Calculated properties

C4H4N8 in P2_1/c, at 2 GPa; HISS; computed minimum vertical band gap 3.751 eV
B1 gallium mononitride; OFR2; computed minimum vertical band gap 2.786 eV; vs expt.: GaN (wurtzite, P63mc): band gap = 3.4 eV (optical)
In2O in Fd-3m; PBEsol; computed minimum vertical band gap 0.508 eV
Sr3AsClBr2 in P4/mmm, -0.5% biaxial strain in the (001) plane; HSE06; computed minimum vertical band gap 2.294 eV; hole effective mass mh* harmonically averaged over directions 0.403 m_e; strain energy per atom 0.577 meV/atom; mean in-plane stress σ∥ (positive = tensile) -0.446 GPa
C14H14Cl2N2O4Pt in C2/c, at 6 GPa; r²SCAN+D3(BJ); computed minimum vertical band gap 2.433 eV
BaCu2O4 in I4_1/a; HSE12s; computed minimum vertical band gap 2.403 eV
Bi12HfO20 in I23, +2.4% biaxial strain in the (001) plane; HSE06; computed minimum vertical band gap 3.831 eV
SrCa2Tl4O9 in R32; evGW0@r²SCAN; computed minimum vertical band gap 1.116 eV
C4H5N3O5 in P-1, +0.75% biaxial strain in the (001) plane; HSE06+D3; computed minimum vertical band gap 3.807 eV
copper(I) dicyanamide in Cmcm, +3.6% shear strain between [001] and [100]; DD-RSH-CAM; computed minimum vertical band gap 4.908 eV; median optical transition energy 8.481 eV
RbKBa2P2 in P-4m2; HSE06; computed minimum vertical band gap 1.679 eV; Voigt–Reuss–Hill shear modulus 11.45 GPa; Young's modulus (Voigt–Reuss–Hill average) 29.82 GPa; second-order elastic constant C11 39.79 GPa; second-order elastic constant C12 22.34 GPa; second-order elastic constant C13 13.17 GPa
CdMg4Se3Te2 in Cm; HSE06; computed minimum vertical band gap 2.496 eV
orthorhombic ferrous disulfide; HSE06; computed minimum vertical band gap 3.057 eV
LiO2Cl in Cmcm; B1WC; computed minimum vertical band gap 4.759 eV
C2H8FN4O4P in Cc, at 4.5 GPa; DSH; computed minimum vertical band gap 8.861 eV
C8H12 in C2/c, at 2 GPa; non-SCC DFTB+LJ (tight binding); computed minimum vertical band gap 10.46 eV